First-principles data

Pd₉Au₂Ag (P4/mmm) by DFT-PBEsol → bulk modulus B 191 GPa
Ta₄AuSiC₂ (P-6m2), neutral carbon-site vacancy (V_C), 32-atom cell by TASK → DOS near E_F (about ±0.4 eV) 0.408 states/eV per atom
BaCu₃InS₄ (Ama2), gallium at the indium position (Ga_In), 1 in 4 by DFT-r2SCAN → substitution energy -0.25 eV
Ca₂MgAu (P4/mmm), neutral magnesium-site vacancy (V_Mg), 32-atom cell by DFT (LDA) → DOS near E_F (about ±0.4 eV) 0.713 states/eV per atom
MgHfPt₂SbAs (Fdd2) by DFT (LDA) (remark: doubtful: it includes the strain energy of another functional's geometry) → heat of formation -0.82 eV atom⁻¹
V2WMoTe8 (P3m1) by r2SCAN+rVV10 → lattice parameter a 3.573 angstrom, unit-cell parameter c 28.13 angstrom
Nb2Pd (I4/mcm) by DFT-r2SCAN → mean atomic volume 17.4 Å3/atom
B2 RhAl (Pm-3m), niobium at the aluminum position (Nb_Al), 1 in 16 by DFT-PBEsol → DOS near E_F (about ±0.4 eV) 0.471 states/eV per atom
V₃PdCu (I4mm), (110) slab, 6.4 Å film by DFT-PBEsol → specific surface energy 2.39 J/m^2
K2InBiBr6 (R3), Sb substituting for Bi, 1 in 4 by r2SCAN+rVV10 → theoretical largest gap near E_F 1.762 eV, theoretical energy separation between the highest filled and lowest empty states 1.762 eV
ThIrAl (P-62m), (10-10) slab, 18.5 Å film by r2SCAN+D3(BJ) → electron work function 2.86 eV
Ta₈In₂SnPbC₄ (Imm2) by BEEF-vdW → DOS near E_F (about ±0.4 eV) 0.459 states/eV per atom
Hf₂CN (I4₁/amd), (001) slab, 9.1 Å film by DFT-HSE06 → theoretical energy band gap 0.00 eV
M-YTaO4 (C2/c), (110) surface, 14.2 Å film by r2SCAN+rVV10 → specific surface energy 1.45 J/m^2
RbEuAsS₃ (P2₁/c) by HISS → theoretical largest gap near E_F 2.521 eV, theoretical energy separation between the highest filled and lowest empty states 2.521 eV, highest spin magnetic moment among all atomic sites 6.922 Bohr magnetons; vs measured: band gap 2.0 eV
GdAlO₃ perovskite by DFT-PBEsol → highest spin magnetic moment among all atomic sites 6.864 Bohr magnetons; vs measured: ordered moment 6.1 μB (for Gd, below 0.83 of the Néel temperature, neutron diffraction)